Simulation summary

We ran SevenNet-l3i5 (machine-learned potential) on monoclinic MgNa4Si2Se6 (C2, monoclinic) and found that its E_form is -1.0 eV atom⁻¹. When tetragonal Nb8Se3S (I4mm, tetragonal) is calculated with r2SCAN+D3(BJ), the E_form is -0.7 eV atom⁻¹. We ran r²SCAN on tetragonal Cu2NiSi (I-4m2, tetragonal) and found that its E_form is -0.2 eV atom⁻¹. We ran PET-OMat-S (machine-learned potential) on tetragonal Zr3Ge2 (P4/mbm, tetragonal) and found that its E_form is -0.8 eV atom⁻¹. When a sheet of CrTe2I (C2/m) (1 layer) is calculated with HSE06+D3(BJ) (remark: doubtful: it includes the strain energy of another functional's geometry), the E_form is -0.4 eV atom⁻¹. We ran rVV10 on an ultrathin sheet of monoclinic Mo2W2NbS10 (Cm, monoclinic) (layer count 1) and found that its E_form is -0.9 eV atom⁻¹. We ran r²SCAN on trigonal BaSbAsO6 (P312, trigonal) and found that its E_form is -2.0 eV atom⁻¹. We ran PET-OMAD-S (machine-learned potential) on tetragonal GaAl5AuLa (P4mm, tetragonal) and found that its E_form is -0.4 eV atom⁻¹. When rhombohedral chromium gallium carbide (R3m, rhombohedral) is calculated with r²SCAN (remark: doubtful: it includes the strain energy of another functional's geometry), the E_form is 0.0 eV atom⁻¹. We ran GGA-PBEsol on tetragonal AgRuZrSc (P4mm, tetragonal) and found that its E_form is -0.4 eV atom⁻¹. When monoclinic Ta2PdS4TeSe (Cm, monoclinic) is calculated with r2SCAN+D3(BJ), the E_form is -0.9 eV atom⁻¹. When hexagonal ZnKP (P6_3/mmc, hexagonal) is calculated with r²SCAN, the E_form is -0.6 eV atom⁻¹. When an ultrathin sheet of Hf2S2TeSe is calculated with rev-vdW-DF2 (remark: doubtful: it includes the strain energy of another functional's geometry), the E_form is -1.3 eV atom⁻¹. When monoclinic Bi3SbGa2Te9 (Cm, monoclinic) is calculated with r²SCAN (remark: doubtful: it includes the strain energy of another functional's geometry), the E_form is -0.2 eV atom⁻¹. We ran r²SCAN on Pt6Cu2Zn (Fmmm) and found that its E_form is -0.2 eV atom⁻¹. When tetragonal VTiO4 (I4_1md, tetragonal) is calculated with GGA-PBEsol, the E_form is -2.8 eV atom⁻¹. When BaPtSi3 (I4mm) is calculated with r²SCAN, the E_form is -0.6 eV atom⁻¹. When orthorhombic PtTaSe5 (Cmcm, orthorhombic) is calculated with HSE06+D3(BJ) (remark: doubtful: it includes the strain energy of another functional's geometry), the E_form is -0.6 eV atom⁻¹. We ran r2SCAN-L on TiPd3 (I4/mmm) (remark: doubtful: it includes the strain energy of another functional's geometry) and found that its E_form is -0.6 eV atom⁻¹. As measured, TiPd3 (P63/mmc) has a formation enthalpy of -260 kJ/mol, or -0.6737 eV/atom (powder, direct synthesis calorimetry). When cubic Pd2ScY (Fm-3m, cubic) is calculated with r²SCAN, the E_form is -0.9 eV atom⁻¹. When tetragonal YLaSbO4I (I4/mmm, tetragonal) is calculated with BLYP (remark: doubtful: it includes the strain energy of another functional's geometry), the E_form is -2.6 eV atom⁻¹. We ran GGA-PBEsol on monoclinic CoZnTe2O6 (P2_1/c, monoclinic) and found that its E_form is -1.0 eV atom⁻¹. We ran LAK on scheelite-type ScVO4 (I41/a) (remark: doubtful: it includes the strain energy of another functional's geometry) and found that its E_form is -3.2 eV atom⁻¹. We ran LDA on orthorhombic AlZnZr2 (Amm2, orthorhombic) (remark: doubtful: it includes the strain energy of another functional's geometry) and found that its E_form is -0.3 eV atom⁻¹.